formula	space group	case	theory	remark	result	observed
N4 Nb1 Ti3	Cmmm, no. 65	substitutional C impurity at the N site (next to 1 Nb and 5 Ti), dopant: C, 6.25%	r2SCAN	-	density of states N(E) averaged over approximately E_F ± 0.4 eV 0.412 states/eV per atom	-
Al2 As5 In3	R3m, no. 160	substitutional Mg impurity at the In site (site 2 of 3), substitution level 1/12	r2SCAN	-	a-axis length 4.176 Å; c lattice constant 51.70 Å; mean distance between the dopant and its 4 nearest neighbours 2.561 Å; change in average atomic volume -0.533 %	-
scandium orthoaluminate perovskite(001) slab	Pnma, no. 62	d_slab = 7.5 Å	PBE	-	valence band maximum below the vacuum level 6.46 eV	-
O4 Sn3 Zn1	Pmm2, no. 25	2D sheet, layer count 1	r2SCAN+D3(BJ)	doubtful	effective mass of electrons 0.90 m_e	-
As1 Ca4 O1 Sb1	I4mm, no. 107	-	PBE	-	reciprocal of the direction-averaged inverse hole effective mass 0.301 m_e	-
orthorhombic germanium(II) sulfide	Pnma, no. 62	2D sheet, 4L	rev-vdW-DF2	-	valence band maximum below the vacuum level 5.10 eV	GeS (orthorhombic layered, Pnma): ionisation energy = 5.74 eV (XPS)
GaAl4P3As2	Imm2	(100) surface, 5.9 Å film	HSE06@PBE	-	theoretical lowest direct band-gap energy E_dir 1.247 eV	-
Al2 As1 In1 P2(112̄0) slab	P3m1, no. 156	d_slab = 4.0 Å	HSEsol	-	conduction band minimum below the vacuum level 3.52 eV	-